First-principles data

HSE06 hybrid DFT predicts that cubic CaCu$_{3}$Ir$_{4}$O$_{12}$ (Im$\bar{3}$, #204) has a calculated band-gap energy of 0.00 eV. r²SCAN+rVV10 gives monoclinic C$_{5}$N$_{5}$S$_{3}$Cl (P2$_{1}$/c, #14) a calculated band-gap energy of 1.87 eV. HSE06 hybrid DFT gives orthorhombic Sm$_{3}$OsO$_{7}$ (Cmcm, #63) (remark: 4f levels left out) a calculated band-gap energy of 2.50 eV. HSE06 hybrid DFT gives orthorhombic Cs$_{2}$BeBr$_{4}$ (Pnma, #62) a calculated band-gap energy of 5.94 eV. HSE06 hybrid DFT predicts that tetragonal Cs$_{2}$Pb(NO$_{3}$)$_{2}$Cl$_{2}$ (I4$_{1}$/amd, #141) has a calculated band-gap energy of 3.84 eV. r²SCAN+rVV10 gives trigonal K$_{6}$OSe$_{2}$ (P$\bar{3}$m1, #164) a calculated band-gap energy of 2.11 eV. r²SCAN+rVV10 gives monoclinic Au$_{2}$P$_{2}$S$_{6}$ (C2/m, #12) a calculated band-gap energy of 0.00 eV. HSE06 hybrid DFT gives rhombohedral GeSbTe$_{3}$ (R$\bar{3}$, #148) a calculated band-gap energy of 0.54 eV. HSE06 hybrid DFT predicts that VPO4 (Pnma) has a calculated band-gap energy of 3.08 eV. HSE06 hybrid DFT predicts that Hg (R-3m) has a calculated band-gap energy of 0.00 eV. In experiments on Hg (R-3m), the band gap is 0 eV (solid, a metal, no gap). HSE06 hybrid DFT predicts that 1T-hafnium diselenide (P$\bar{3}$m1, #164) has a calculated band-gap energy of 1.16 eV. When it is measured, the band gap is 1.13 eV (1T octahedral layered). r2SCAN meta-GGA gives V2CrRu (P4/mmm) a calculated band-gap energy of 0.00 eV. HSE06 hybrid DFT gives orthorhombic ZrSe$_{3}$ (zirconium triselenide) (Cmcm, #63) a calculated band-gap energy of 1.00 eV. In the lab, ZrSe3 (ZrSe3 type, P21/m) shows an optical gap of 1.25 eV. HSE06 hybrid DFT predicts that KAgInF6 (C2) has a calculated band-gap energy of 2.84 eV. HSE06 hybrid DFT gives rhombohedral NaCu(CO$_{3}$)$_{2}$ (R$\bar{3}$, #148) a calculated band-gap energy of 2.11 eV. r2SCAN meta-GGA gives tetragonal LaScRu (P4/nmm, #129) a calculated band-gap energy of 0.00 eV. HSE06 hybrid DFT predicts that cubic AgIn$_{2}$S$_{4}$ (Fd$\bar{3}$m, #227) has a calculated band-gap energy of 0.00 eV. HSE06 hybrid DFT predicts that orthorhombic Ba$_{2}$MgWN$_{4}$ (Pmmn, #59) has a calculated band-gap energy of 2.26 eV. HSE06 hybrid DFT gives trigonal Li$_{14}$Tc$_{2}$N$_{9}$ (P$\bar{3}$, #147) a calculated band-gap energy of 0.00 eV. r²SCAN+rVV10 predicts that Y2ScSe4 (Imma) has a calculated band-gap energy of 0.00 eV. HSE06 hybrid DFT gives tetragonal CsSn$_{2}$Cl$_{5}$ (I4/mcm, #140) a calculated band-gap energy of 3.84 eV. GW (G₀W₀@r²SCAN) predicts that rhombohedral yttrium oxyfluoride (R$\bar{3}$m, #166) has a calculated band-gap energy of 7.62 eV. Experimentally, it has a band gap of 7.2 eV (powder). r²SCAN+U gives triclinic AgCu$_{2}$GeF$_{8}$ (P$\bar{1}$, #2) a calculated band-gap energy of 0.00 eV. HSE06 hybrid DFT gives monoclinic NiRh$_{4}$Ir$_{2}$Pt$_{2}$ (C2/m, #12) a calculated band-gap energy of 0.00 eV.